Simulation summary

crystal	symmetry	case	method	result	expt.
cubic O3SrTi	Pm-3m	under 12 GPa	DFT (PBE)	lattice parameter along the a axis 3.861 Å; ρ_calc 5.295 g/cm³; nearest-neighbor distance averaged over all atoms 2.090 Å; minimum first-shell coordination distance d_min of O 1.930 Å; maximum first-shell O–neighbour separation r_max 1.930 Å; volumetric change -6.002 %	O3SrTi (Pm-3m) at ambient pressure: density = 5.11 g/cm³ (theoretical full density); O3SrTi (perovskite, Pm-3m) at ambient pressure: a = 3.905 Å (298 K)
NiCuAl5	Cm	-	DFT (r2SCAN)	lattice parameter along the a axis 11.90 Å; cell parameter along the b axis 2.704 Å; unit cell dimension c 6.410 Å; ρ_calc 4.278 g/cm³; nearest-neighbor distance averaged over all atoms 2.526 Å; ∠(a, c) of the conventional cell 104.5 deg	-
Sn2Ge3	Cm	+0.75% biaxial strain in the (001) plane	DFT (r2SCAN)	lattice parameter along the a axis 14.24 Å; cell parameter along the b axis 4.304 Å; unit cell dimension c 10.45 Å; ρ_calc 5.442 g/cm³; nearest-neighbor distance averaged over all atoms 2.543 Å; minimum first-shell coordination distance d_min of Ge 2.467 Å	-
AlGaO3	Cm	-	DFT (PBEsol)	lattice parameter along the a axis 5.610 Å; cell parameter along the b axis 9.831 Å; unit cell dimension c 5.008 Å; ρ_calc 3.480 g/cm³; nearest-neighbor distance averaged over all atoms 1.753 Å; ∠(a, c) of the conventional cell 90.15 deg	-
LaRu3Si2	P6/mmm	under 12 GPa	DFT (PBE)	lattice parameter along the a axis 5.570 Å; unit cell dimension c 3.540 Å; ρ_calc 8.700 g/cm³; nearest-neighbor distance averaged over all atoms 2.529 Å; minimum first-shell coordination distance d_min of Ru 2.391 Å; maximum first-shell Ru–neighbour separation r_max 2.391 Å	LaRu3Si2 (P6/mmm) at ambient pressure: a = 5.676, c = 3.558 Å (powder XRD at room temperature)
zinc-blende HgSe	F-43m	at 1 GPa	DFT (PBEsol)	lattice parameter along the a axis 6.094 Å; ρ_calc 8.205 g/cm³; nearest-neighbor distance averaged over all atoms 2.639 Å; minimum first-shell coordination distance d_min of Hg 2.639 Å; maximum first-shell Hg–neighbour separation r_max 2.639 Å; volumetric change -1.786 %	HgSe (cubic, F-43m) at ambient pressure: a = 6.09 Å; HgSe (zinc blende, F-43m) at ambient pressure: density = 8.11 g/cm³
La2MgO6Ti	R-3	-	DFT (PBEsol)	lattice parameter along the a axis 5.568 Å; unit cell dimension c 13.36 Å; ρ_calc 6.195 g/cm³; nearest-neighbor distance averaged over all atoms 2.045 Å	-
BiCuOTe	P4/nmm	-	DFT (PBE)	lattice parameter along the a axis 4.061 Å; unit cell dimension c 9.733 Å; ρ_calc 8.611 g/cm³; nearest-neighbor distance averaged over all atoms 2.522 Å; minimum first-shell coordination distance d_min of Bi 2.374 Å; maximum first-shell Bi–neighbour separation r_max 2.374 Å	a = 4.041, c = 9.524 Å
Co3Cu2	Immm	+0.8% strain applied along the [100] axis	DFT (LDA)	lattice parameter along the a axis 2.454 Å; cell parameter along the b axis 3.493 Å; unit cell dimension c 12.12 Å; ρ_calc 9.711 g/cm³; nearest-neighbor distance averaged over all atoms 2.415 Å; minimum first-shell coordination distance d_min of Cu 2.408 Å	-
NbScSi2	Pmc2_1	-1.5% biaxial strain parallel to (001)	DFT (PBE)	lattice parameter along the a axis 3.674 Å; cell parameter along the b axis 5.106 Å; unit cell dimension c 6.878 Å; ρ_calc 4.995 g/cm³; nearest-neighbor distance averaged over all atoms 2.525 Å; minimum first-shell coordination distance d_min of Si 2.404 Å	-
K2MoO6Zr	P4/mmm	under 6 GPa	DFT (PBE)	lattice parameter along the a axis 4.023 Å; unit cell dimension c 8.093 Å; ρ_calc 4.581 g/cm³; nearest-neighbor distance averaged over all atoms 2.130 Å	-
F6Ni4O	P6_3mc	-	PBE+U	lattice parameter along the a axis 7.123 Å; unit cell dimension c 5.354 Å	-
GaSc3O6	R3	-1% biaxial strain in the (0001) plane	DFT (r2SCAN)	lattice parameter along the a axis 5.210 Å; unit cell dimension c 14.20 Å; ρ_calc 4.488 g/cm³; nearest-neighbor distance averaged over all atoms 2.006 Å; minimum first-shell coordination distance d_min of Ga 1.953 Å; maximum first-shell Ga–neighbour separation r_max 2.088 Å	-
Cd2InVO6	C2/m	-2% uniaxial strain along [001]	DFT (PBEsol)	lattice parameter along the a axis 9.348 Å; cell parameter along the b axis 5.610 Å; unit cell dimension c 5.297 Å; ρ_calc 6.978 g/cm³; nearest-neighbor distance averaged over all atoms 1.958 Å; minimum first-shell coordination distance d_min of In 2.122 Å	-
D022 Ni3V	-	-	DFT (PBEsol)	lattice parameter along the a axis 3.479 Å; unit cell dimension c 7.113 Å; ρ_calc 8.758 g/cm³; nearest-neighbor distance averaged over all atoms 2.460 Å	a = 3.55 Å (TiAl3 type (DO22))
CoFeMnPt	P4mm	-3% strain applied along the [001] axis	DFT (PBEsol)	lattice parameter along the a axis 2.872 Å; unit cell dimension c 6.098 Å; ρ_calc 12.04 g/cm³; nearest-neighbor distance averaged over all atoms 2.488 Å; minimum first-shell coordination distance d_min of Pt 2.634 Å; maximum first-shell Pt–neighbour separation r_max 3.103 Å	-
L10 FePt	P4/mmm	+1% biaxial strain parallel to (001)	DFT (LDA)	lattice parameter along the a axis 2.687 Å; unit cell dimension c 3.654 Å; ρ_calc 15.80 g/cm³; nearest-neighbor distance averaged over all atoms 2.636 Å; minimum first-shell coordination distance d_min of Fe 2.636 Å; maximum first-shell Fe–neighbour separation r_max 2.687 Å	unstrained FePt (CuAu type (L1_0), P4/mmm): a = 2.719, c = 3.722 Å (primitive tetragonal cell, c/a = 1.369); unstrained FePt (tetraferroplatinum, P4/mmm): density = 15.07 g/cm³
Ga8GeO16Sn	P-1	-3% biaxial strain parallel to (010)	DFT (r2SCAN)	lattice parameter along the a axis 5.933 Å; cell parameter along the b axis 6.505 Å; unit cell dimension c 7.803 Å; ρ_calc 5.823 g/cm³; nearest-neighbor distance averaged over all atoms 1.851 Å; minimum first-shell coordination distance d_min of Sn 1.964 Å	-
GeSb2SeTe3	R3m	-0.8% biaxial strain parallel to (0001)	rev-vdW-DF2	lattice parameter along the a axis 4.196 Å; unit cell dimension c 39.48 Å; ρ_calc 6.437 g/cm³; nearest-neighbor distance averaged over all atoms 2.942 Å; minimum first-shell coordination distance d_min of Se 2.852 Å; maximum first-shell Se–neighbour separation r_max 2.852 Å	-
Cs6MnFeO5	Cm	-	PBE+U	lattice parameter along the a axis 7.589 Å; cell parameter along the b axis 12.65 Å; unit cell dimension c 7.501 Å; ∠(a, c) of the conventional cell 95.30 deg	-
Ge2Pb5Si5	P3m1	under 2 GPa	DFT (LDA)	lattice parameter along the a axis 3.767 Å; unit cell dimension c 24.55 Å; ρ_calc 7.272 g/cm³; nearest-neighbor distance averaged over all atoms 2.548 Å; minimum first-shell coordination distance d_min of Pb 2.620 Å; maximum first-shell Pb–neighbour separation r_max 3.252 Å	-
HfS4Sn	P-3m1	-0.5% strain applied along the [11-20] axis	PBE+D3(BJ)	lattice parameter along the a axis 3.635 Å; unit cell dimension c 11.61 Å; ρ_calc 5.337 g/cm³; nearest-neighbor distance averaged over all atoms 2.557 Å; minimum first-shell coordination distance d_min of S 2.545 Å; maximum first-shell S–neighbour separation r_max 2.576 Å	-
alpha-Sn	-	-	DFT (PBE)	lattice parameter along the a axis 6.653 Å; ρ_calc 5.355 g/cm³; nearest-neighbor distance averaged over all atoms 2.881 Å	a = 6.49 Å (α (grey, cubic)), density = 5765 kg/m³ (α-Sn, 274 K)
CdCl6Cs2Pb	P4/mmm	+1% biaxial strain parallel to (001)	DFT (PBEsol)	lattice parameter along the a axis 5.529 Å; unit cell dimension c 10.65 Å; ρ_calc 4.072 g/cm³; nearest-neighbor distance averaged over all atoms 2.870 Å; minimum first-shell coordination distance d_min of Cl 2.494 Å; maximum first-shell Cl–neighbour separation r_max 2.764 Å	-